- YMgCu$_4$ (F$\bar{4}$3m, cubic): the RPA on formation and cohesion (on r2SCAN's orbitals) formation energy E$_f$ at the RPA level -0.23 eV per atom, atomisation energy per atom within the random phase approximation (RPA) 3.34 eV per atom
- rock-salt ScN: the RPA on formation and cohesion (on r2SCAN's orbitals) formation energy E$_f$ at the RPA level -2.10 eV per atom, atomisation energy per atom within the random phase approximation (RPA) 6.45 eV per atom [measured: formation enthalpy = -313.8 kJ/mol (cubic, 298 K), cohesive energy = 6.7 eV per atom (rock-salt)]
- C$_{16}$TeS$_2$ (P1, triclinic): the RPA on formation and cohesion (on r2SCAN's orbitals) formation energy E$_f$ at the RPA level 0.02 eV per atom, atomisation energy per atom within the random phase approximation (RPA) 6.36 eV per atom
- BaAgSb (P6$_3$/mmc, hexagonal): the RPA on formation and cohesion (on r2SCAN's orbitals) formation energy E$_f$ at the RPA level -0.91 eV per atom, atomisation energy per atom within the random phase approximation (RPA) 3.33 eV per atom
- LiLa$_3$HfTiO$_9$ (P$\bar{1}$, triclinic): the RPA on formation and cohesion (on r2SCAN's orbitals) (remark: from hcp Ti) formation energy E$_f$ at the RPA level -3.51 eV per atom
- chalcopyrite CuGaSe$_2$: the RPA on formation and cohesion (on r2SCAN's orbitals) formation energy E$_f$ at the RPA level -0.61 eV per atom, atomisation energy per atom within the random phase approximation (RPA) 3.29 eV per atom [measured: formation enthalpy = -316.6 kJ/mol, or -0.8203 eV/atom, cohesive energy = 3.456 eV per atom (mass spectrometry)]
- GaAlS$_3$ (Cc, monoclinic): the RPA on formation and cohesion (on r2SCAN's orbitals) formation energy E$_f$ at the RPA level -1.09 eV per atom, atomisation energy per atom within the random phase approximation (RPA) 3.92 eV per atom
- PON (I212121): the RPA on formation and cohesion (on r2SCAN's orbitals) formation energy E$_f$ at the RPA level -1.15 eV per atom, atomisation energy per atom within the random phase approximation (RPA) 4.67 eV per atom [measured: PON (alloy, I-42d): formation enthalpy = -371.7 kJ/mol (298 K, high-temperature solution calorimetry in sodium molybdate melt)]
- SbO(PO$_4$) (C2/c, monoclinic): the RPA on formation and cohesion (on r2SCAN's orbitals) formation energy E$_f$ at the RPA level -1.91 eV per atom, atomisation energy per atom within the random phase approximation (RPA) 4.54 eV per atom
- CoIr (P$\bar{6}$m2, hexagonal): the RPA on formation and cohesion (on r2SCAN's orbitals) (remark: from ferromagnetic hcp Co) formation energy E$_f$ at the RPA level -0.07 eV per atom
- LaI$_2$ (I4/mmm, tetragonal): the RPA on formation and cohesion (on r2SCAN's orbitals) formation energy E$_f$ at the RPA level -1.58 eV per atom
- HfIrAl (Pnma, orthorhombic): the RPA on formation and cohesion (on r2SCAN's orbitals) formation energy E$_f$ at the RPA level -0.93 eV per atom, atomisation energy per atom within the random phase approximation (RPA) 6.54 eV per atom
- ilmenite-type CuVO$_3$ (R$\bar{3}$, rhombohedral): the RPA on formation and cohesion (on r2SCAN's orbitals) formation energy E$_f$ at the RPA level -1.81 eV per atom
- Si3B22C4 (Cm): the RPA on formation and cohesion (on r2SCAN's orbitals) formation energy E$_f$ at the RPA level -0.04 eV per atom, atomisation energy per atom within the random phase approximation (RPA) 5.73 eV per atom
- BaSi(PO$_4$)$_2$ (C2/m, monoclinic): the RPA on formation and cohesion (on r2SCAN's orbitals) formation energy E$_f$ at the RPA level -2.83 eV per atom, atomisation energy per atom within the random phase approximation (RPA) 5.55 eV per atom
- α-B$_6$O: the RPA on formation and cohesion (on r2SCAN's orbitals) formation energy E$_f$ at the RPA level -0.75 eV per atom, atomisation energy per atom within the random phase approximation (RPA) 5.90 eV per atom
- ZrCu5 (F-43m): the RPA on formation and cohesion (on r2SCAN's orbitals) (remark: from hcp Zr) formation energy E$_f$ at the RPA level -0.13 eV per atom
- YCoC2 (Amm2): the RPA on formation and cohesion (on r2SCAN's orbitals) (remark: from ferromagnetic hcp Co) formation energy E$_f$ at the RPA level -0.41 eV per atom
- Be$_4$AlC$_2$N (P6$_3$mc, hexagonal): the RPA on formation and cohesion (on r2SCAN's orbitals) formation energy E$_f$ at the RPA level -0.61 eV per atom, atomisation energy per atom within the random phase approximation (RPA) 4.98 eV per atom
- B$_2$N$_2$Se (P1, triclinic): the RPA on formation and cohesion (on r2SCAN's orbitals) formation energy E$_f$ at the RPA level -1.01 eV per atom, atomisation energy per atom within the random phase approximation (RPA) 5.63 eV per atom
- TiP-type HfAs: the RPA on formation and cohesion (on r2SCAN's orbitals) (remark: from grey As) formation energy E$_f$ at the RPA level -1.05 eV per atom
- LiF (Fm-3m): the RPA on formation and cohesion (on r2SCAN's orbitals) formation energy E$_f$ at the RPA level -3.16 eV per atom, atomisation energy per atom within the random phase approximation (RPA) 4.24 eV per atom [measured: formation enthalpy = -610 kJ/mol (298 K), cohesive energy = 199 kcal/mol]
- wurtzite BeS (P6$_3$mc, hexagonal): the RPA on formation and cohesion (on r2SCAN's orbitals) formation energy E$_f$ at the RPA level -1.32 eV per atom, atomisation energy per atom within the random phase approximation (RPA) 4.29 eV per atom [measured: BeS (F-43m): formation enthalpy = -238 kJ/mol, or -1.23 eV/atom (298 K), cohesive energy = 4.27 eV per atom (heats of formation)]
- Y$_3$Rh$_2$Sb$_3$ (Cmcm, orthorhombic): the RPA on formation and cohesion (on r2SCAN's orbitals) formation energy E$_f$ at the RPA level -1.09 eV per atom, atomisation energy per atom within the random phase approximation (RPA) 5.13 eV per atom
- YSc(BO3)2 (R-3): the RPA on formation and cohesion (on r2SCAN's orbitals) formation energy E$_f$ at the RPA level -3.35 eV per atom, atomisation energy per atom within the random phase approximation (RPA) 6.77 eV per atom
- InSe (I4/mmm, tetragonal): the RPA on formation and cohesion (on r2SCAN's orbitals) (remark: from fcc In) formation energy E$_f$ at the RPA level -0.57 eV per atom [measured: InSe (phase not stated): formation enthalpy = -28 kcal/mol (298 K)]